Computed values

DFT-PBEsol predicts that Mn2Cd3Te5 (R-3m, no. 166) (moments aligned ferromagnetically) has a mean atomic volume of 25.3 A^3/atom.

DFT-r2SCAN predicts that AlIn3P4 (P-43m, no. 215) (biaxial ε∥ = -1.2%, (001) plane) has a mean atomic volume of 24.0 A^3/atom.

PET-MAD-S 1.6 (machine-learned potential) gives Sn2Ge2STe3 (Cm, no. 8) a mean atomic volume of 28.6 A^3/atom.

DFT-PBEsol predicts that Hf2Si4C3Ge3 (P3m1, no. 156) has a mean atomic volume of 17.3 A^3/atom.

Experimentally, unstrained HfO2 (P21/c) has a volume of 11.53 Å³/atom (diffraction). PET-OMat-S (machine-learned potential) gives ferroelectric orthorhombic HfO2 (biaxial ε∥ = +1.6%, (010) plane) a mean atomic volume of 11.5 A^3/atom.

MACE-MPA-0 (machine-learned potential) gives K2HgSnCl6 (P4/mmm) a mean atomic volume of 32.2 A^3/atom.

DFT-PBEsol gives PbClI (F-43m, no. 216) a mean atomic volume of 33.7 A^3/atom.

PET-OMAD-S (machine-learned potential) predicts that TaYBa2O6 (Fm-3m, no. 225) has a mean atomic volume of 14.9 A^3/atom.

DFT-PBEsol gives Sr2BaSb2 (Cmc2_1, no. 36) a mean atomic volume of 38.9 A^3/atom.

DFT-PBE predicts that ZnCdO2 (P3m1, no. 156) (biaxial ε∥ = +1.5%, (0001) plane) has a mean atomic volume of 14.7 A^3/atom.

In the lab, ZnS (8-layer polytype, P63mc) shows a volume of 19.71 Å³/atom (diffraction). PET-OMAD-S (machine-learned potential) gives ZnS (P6_3/mmc, no. 194) a mean atomic volume of 16.0 A^3/atom.

DFT-PBEsol predicts that NbAgS3 (R3c, no. 161) (+1.2% uniaxial deformation along [1-100]) has a mean atomic volume of 19.6 A^3/atom.

Measurements on GeO2 (P3121) find a volume of 13.54 Å³/atom (298 K, diffraction). DFT-PBEsol predicts that alpha-quartz GeO2 (P3121) has a mean atomic volume of 13.6 A^3/atom.

PET-OMAD-S (machine-learned potential) predicts that ZnAuNaO2 (I4mm, no. 107) (under 7.5 GPa pressure) has a mean atomic volume of 13.0 A^3/atom.

DFT (LDA) predicts that SnGe (I-4m2, no. 119) has a mean atomic volume of 22.6 A^3/atom.

DFT-PBEsol predicts that InCu2ScO4 (P-3m1, no. 164) has a mean atomic volume of 13.1 A^3/atom.

In the lab, unstrained VSi2 (P6422) shows a volume of 12.82 Å³/atom (diffraction). PET-OMAD-S (machine-learned potential) predicts that hexagonal VSi2 (biaxial ε∥ = +3%, (0001) plane) has a mean atomic volume of 13.0 A^3/atom.

In the lab, BiRbCs2F6 (Fm-3m) shows a volume of 22.96 Å³/atom (diffraction). DFT-r2SCAN gives BiRbCs2F6 (Fm-3m, no. 225) a mean atomic volume of 23.6 A^3/atom.

DFT-PBEsol gives WMoAl10 (P312) (+1% biaxial strain in the (0001) plane) a mean atomic volume of 15.4 A^3/atom.

PET-OMAD-S (machine-learned potential) gives Zr5TiN6 (P-6m2, no. 187) a mean atomic volume of 11.3 A^3/atom.

PET-MAD-S 1.6 (machine-learned potential) predicts that Co4GeSi3 (R3) (at 5 GPa) has a mean atomic volume of 10.6 A^3/atom.

PBE+D3(BJ) predicts that Pt4S3Se3Te2 (Pm, no. 6) (+1.5% uniaxial deformation along [100]) has a mean atomic volume of 20.2 A^3/atom.

MACE-MPA-0 (machine-learned potential) gives Cd2AsBr (R-3m) a mean atomic volume of 26.1 A^3/atom.

In the lab, PtTe2 (P-3m1) shows a volume of 24.43 Å³/atom (diffraction). PBE+D3(BJ) predicts that moncheite (PtTe2) has a mean atomic volume of 24.1 A^3/atom.